SrLi2Ni (Cmcm) by PET-OMat-S (machine-learned potential) -> ΔEf 0.0 eV atom⁻¹
PbFCl-type yttrium oxychloride by GAM -> ΔEf -2.8 eV atom⁻¹ [measured: formation enthalpy = -1020 kJ/mol (powder, 298 K, oxide melt drop solution calorimetry)]
C8H9ClN2O3 (P-1) by SCAN+rVV10 (remark: doubtful: it includes the strain energy of another functional's geometry) -> ΔEf -0.4 eV atom⁻¹
B2 RuV (Pm-3m), CsCl-type input structure by mBEEF -> ΔEf -0.3 eV atom⁻¹
Br2Cl2MgTl2 (I4/mmm) by DFT-PBEsol -> ΔEf -1.3 eV atom⁻¹
RbGeTe2 (I4/mcm) by optB86b-vdW (remark: doubtful: it includes the strain energy of another functional's geometry) -> ΔEf -0.5 eV atom⁻¹
C3MoSiV (P3m1) by RPA@r²SCAN -> ΔEf 0.3 eV atom⁻¹
C2CrMo2N2Nb (P-3m1) by optPBE-vdW -> ΔEf -0.4 eV atom⁻¹
Hf2MoPt (P4/mmm) by rSCAN -> ΔEf -0.7 eV atom⁻¹
Co3Sc2Si (P63/mmc) by PET-OMat-S (machine-learned potential) -> ΔEf -0.6 eV atom⁻¹
Zr5Sb4 (P63/mcm) by optB88-vdW (remark: doubtful: it includes the strain energy of another functional's geometry) -> ΔEf -0.6 eV atom⁻¹
AlNaS2 (R-3m) by PET-OMat-S (machine-learned potential) -> ΔEf -1.0 eV atom⁻¹
BaNiP4Pd (I-4m2) by DFT-PBEsol -> ΔEf -0.7 eV atom⁻¹
YRhC (P42/mmc) by PET-OMat-S (machine-learned potential) -> ΔEf -0.5 eV atom⁻¹
Cd2Mg4Se3Te3 (P3m1) by PET-OMat-S (machine-learned potential) -> ΔEf -0.9 eV atom⁻¹
Ba2SrScO6 (Fm-3m) by revTPSS (remark: doubtful: it includes the strain energy of another functional's geometry) -> ΔEf -2.2 eV atom⁻¹
Bi2O6U (P-3m1) by MS0 -> ΔEf -2.1 eV atom⁻¹
ordered Sn0.1875Ge0.75Si0.0625 (P3m1) by MACE-MPA-0 (machine-learned potential) -> ΔEf 0.0 eV atom⁻¹
H2PbSr3 (Cmcm) by DFT-PBEsol -> ΔEf -0.6 eV atom⁻¹
O8Sr6Ta (Fm-3m) by MS-PBEl -> ΔEf -2.7 eV atom⁻¹
Ni2CuSn (P4/mmm) by RPA@r²SCAN -> ΔEf -0.2 eV atom⁻¹
FeGa2Ti6 (P-62m) by DFT-HSE06 -> ΔEf -0.2 eV atom⁻¹
As4Ga7Sb3 (R3m) by BLYP (remark: doubtful: it includes the strain energy of another functional's geometry) -> ΔEf -0.2 eV atom⁻¹
Au2Ag6P (Immm) by DFT-PBEsol -> ΔEf 0.0 eV atom⁻¹